{"formula": "Sr2ZrSnO6", "sg": "P4/mmm", "case": "keeping the Ba2ZrSnO6 lattice", "xc": "r²SCAN", "remark": "doubtful", "electron band mass [m₀]": 0.37}
{"formula": "Hf2SSe2Te", "sg": "P3m1", "case": "20% unlike-species pairs, P3m1 ordering", "xc": "SCAN", "density of electronic states g(E) within roughly 0.4 eV on either side of the Fermi level [states/eV per atom]": 0.160}
{"formula": "hexagonal LaCl3", "sg": "P63/m", "xc": "GW (G0W0 from PBE)", "calculated E_g [eV]": 7.25, "experiment": "band gap = 7.0 eV"}
{"formula": "AgCuAl2", "sg": "P-6m2", "case": "(0001) plane strained biaxially by -1.5%", "xc": "r²SCAN", "density of electronic states g(E) within roughly 0.2 eV on either side of the Fermi level [states/eV per atom]": 0.202, "average in-plane stress (tensile positive) [GPa]": -3.851}
{"formula": "Pt2CuAl", "sg": "P4/mmm", "case": "uniaxial strain ε = +1.5% along [110]", "xc": "MACE-MPA-0 (machine-learned potential)", "E_strain [meV per atom]": 2.118, "tension-positive uniaxial stress [GPa]": 3.104}
{"formula": "silica (SiO2)", "sg": "C2", "case": "(001) plane strained biaxially by -0.75%", "xc": "non-SCC DFTB (tight binding)", "E_strain [meV per atom]": 0.661, "average in-plane stress (tensile positive) [GPa]": -0.884}
{"formula": "MoReS4", "sg": "P-6m2", "xc": "PBE+D3(BJ)", "enthalpy of formation [eV/atom]": -0.69}
{"formula": "zinc-blende CdTe", "sg": "F-43m", "xc": "HSE06@PBE", "calculated min. direct gap [eV]": 1.428, "experiment": "band gap = 1.45 eV (bulk)"}
{"formula": "MgCu2Se2", "sg": "P-4m2", "xc": "PBE+D3(BJ)", "volume per atom [Å3/atom]": 19.3}
{"formula": "ScBi2FeO6", "sg": "C2/m", "xc": "vdW-DF-cx", "volume per atom [Å3/atom]": 12.5}
{"formula": "Pt2PdNiSi4", "sg": "Pm", "case": "shear strain of +2.4% between the [100] and [010] directions", "xc": "PET-OMat-S (machine-learned potential)", "E_strain [meV per atom]": 1.549, "tangential stress [GPa]": 1.441}
{"formula": "AuCuO", "sg": "Cmme", "xc": "HSE", "remark": "doubtful: the step to a band edge, which was taken from another method's bands, may not hold here", "calculated E_g [eV]": 1.38}
{"formula": "InOCl", "case": "sheet", "xc": "GGA-PBE", "length of lattice vector a [angstrom]": 3.576, "unit-cell edge length b [angstrom]": 4.150, "average nearest-neighbor distance ⟨d_NN⟩ [angstrom]": 2.301, "thickness between the outermost atoms [angstrom]": 5.676, "shortest bond length from O to its first coordination sphere [angstrom]": 2.173, "maximum distance from O to its first-shell neighbors [angstrom]": 2.258}
{"formula": "ordered Zr0.25Hf0.75O2", "sg": "Cmmm", "case": "shear strain of +3.6% between the [001] and [100] directions", "xc": "GGA-PBE", "electron band mass [m₀]": 0.86}
{"formula": "Li2Cu4FeO4", "sg": "P4_2/nmc", "xc": "r²SCAN", "max. atomic spin moment m_s [μ_B]": 3.550}
{"formula": "scandium aluminate (ScAlO3)", "sg": "R3c", "case": "under an applied pressure of 2.5 GPa", "xc": "GGA-PBEsol", "ΔV/V [%]": -1.306}
{"formula": "CaPt5", "sg": "P6/mmm", "case": "+2% biaxial strain in the (11-20) plane", "xc": "GGA-PBEsol", "perpendicular strain ε_⊥ along the (11-20) normal [%]": -1.581}
{"formula": "YBaPI2", "sg": "P-6m2", "case": "under an applied pressure of 6 GPa", "xc": "DFT-LDA", "remark": "doubtful: the gap is so narrow that the bands may be crossed or inverted", "calculated E_g [eV]": 0.14}
{"formula": "TiTa", "sg": "Pm-3m", "xc": "GGA-PBEsol", "remark": "doubtful: it includes the strain energy of another functional's geometry", "enthalpy of formation [eV/atom]": 0.12}
{"formula": "K2TaNbO6", "sg": "P4/mmm", "case": "under an applied pressure of 10 GPa", "xc": "GGA-PBE", "remark": "doubtful", "electron band mass [m₀]": 0.40}
{"formula": "HSnPO3", "case": "two-dimensional structure, ε_yy = +2.25%, other strain components zero, y in-plane and ⊥ shortest lattice vector", "xc": "r²SCAN", "ionisation energy [eV]": 6.41}
{"formula": "Ti2CN", "sg": "R-3m", "case": "shear strain of +2.25% between the [0001] and [11-20] directions", "xc": "r²SCAN", "average nearest-neighbor distance ⟨d_NN⟩ [angstrom]": 2.120, "shortest bond length from C to its first coordination sphere [angstrom]": 2.119, "maximum distance from C to its first-shell neighbors [angstrom]": 2.146}
{"formula": "SrGaGeH", "sg": "P3m1", "case": "(10-10) plane strained biaxially by +2%", "xc": "GGA-PBE", "volume per atom [Å3/atom]": 20.4}
{"formula": "monoclinic AlNbO4", "sg": "C2/m", "xc": "GGA-PBE", "lowest q = 0 optical phonon frequency ν_opt (minus sign if imaginary) [cm-1]": 118.9}
{"formula": "zinc telluride (ZnTe)", "sg": "F-43m", "case": "(001) plane strained biaxially by -0.8%", "xc": "HSE", "calculated min. direct gap [eV]": 1.988, "experiment": "unstrained ZnTe (cubic, F-43m): band gap = 2.25 eV (300 K)"}
{"formula": "TaTiCo6", "sg": "P-6m2", "case": "keeping the TaVCo6 lattice", "xc": "r²SCAN", "average nearest-neighbor distance ⟨d_NN⟩ [angstrom]": 2.427, "average distance from the Ti site to its 12 nearest neighbors [angstrom]": 2.525}
{"formula": "BiSbTe4", "sg": "P-6m2", "xc": "PBE+D3(BJ)", "density of electronic states g(E) within roughly 0.2 eV on either side of the Fermi level [states/eV per atom]": 0.700}
{"formula": "Ti2NF2Cl", "sg": "Pmmm", "xc": "r2SCAN+rVV10", "density of electronic states g(E) within roughly 0.2 eV on either side of the Fermi level [states/eV per atom]": 0.400}
{"formula": "Sr2NbTiO6", "sg": "P4/mmm", "case": "at 12 GPa", "xc": "GGA-PBEsol", "length of lattice vector a [angstrom]": 5.486, "unit-cell edge length c [angstrom]": 3.896, "ρ_calc [g/cm^3]": 5.834, "average nearest-neighbor distance ⟨d_NN⟩ [angstrom]": 2.095, "average distance from the Nb site to its 6 nearest neighbors [angstrom]": 1.953}
{"formula": "HfMnSi2", "sg": "Immm", "xc": "GGA-PBE", "max. atomic spin moment m_s [μ_B]": 1.440}
{"formula": "MoSSe", "case": "two-dimensional structure", "xc": "HSEsol", "calculated min. direct gap [eV]": 2.243}
{"formula": "wurtzite aluminum antimonide", "sg": "P6_3mc", "case": "(0001) plane strained biaxially by -1.5%", "xc": "PBE+D3(BJ)", "E_strain [meV per atom]": 5.118, "average in-plane stress (tensile positive) [GPa]": -1.911}